Fe4SrRbAs4 [No. 12] | rSCAN | density of states within about 0.2 eV of the Fermi level 0.571 states/eV per atom | spin polarisation near the Fermi level -3.32 % | largest spin moment on one atom 2.303 μB
Mn4Li12SO11 [No. 38] | PBE+U (remark: not the ground state) | net magnetic moment 0.6 μB/atom
Na2CO3 [C2/m], +3% uniaxial strain along [001], other dimensions held | HSE06@PBE | calculated band gap 5.7 eV
TiHf2S6 [No. 12], +2% biaxial strain in the (001) plane, other dimensions held | LAK | calculated smallest direct gap 0.960 eV
GeBi2Te4, sheet | vdW-DF-C09 | calculated band gap 1.1 eV
Ti2Ru3RhAl2 [P4/mmm], +2% biaxial strain in the (001) plane | SCAN | density of states within about 0.2 eV of the Fermi level 0.339 states/eV per atom
In2GaAl3N6 [Cm], +1.5% shear strain between [100] and [010] | PBEsol (remark: doubtful) | hole mass (harmonic mean over directions) 1.125 m_e
GaIn3Te3Se [No. 71], +2.4% uniaxial strain along [100] | PET-OMAD-S (machine-learned potential) | energy relative to the unstrained cell 2.676 meV/atom | uniaxial stress, positive in tension 1.258 GPa
In3Se2S, 2D form, +1.5% biaxial strain in its plane | PBEsol (remark: doubtful) | ionization energy 6.1 eV
Li4Cl3Br [No. 65], -2% uniaxial strain along [100] | PBE | volume 18 Å³/atom
ReMo3S6Se2 [No. 156], +3% biaxial strain in the (0001) plane | PBE+D3(BJ) | volume 18 Å³/atom
nickel metaphosphate (NiP2O6) [No. 162] | HSE03 (remark: not the ground state) | largest spin moment on one atom 1.768 μB
MoW3Se8 [No. 44] | PBE+D3(BJ) | hole mass (harmonic mean over directions) 0.867 m_e
zinc-blende ZrC [F-43m] | PET-OMat-S (machine-learned potential) | volume 17 Å³/atom; vs experiment: ZrC (Fm-3m): volume = 12.98 Å³/atom (298 K, diffraction)
HfPbSc2O6 [No. 148], at 3 GPa | SevenNet-l3i5+D3(BJ) (machine-learned potential) | volume 14 Å³/atom
AlBNP [P-6m2], -2% uniaxial strain along [11-20] | PBE+D3(BJ) | lattice constant c 6.499 Å | density 2.482 g/cm³ | mean distance to the nearest neighbour 1.808 Å | shortest distance from N to its first shell of neighbours 1.809 Å | longest distance from N to its first shell of neighbours 1.816 Å | mean transverse strain 0.344 %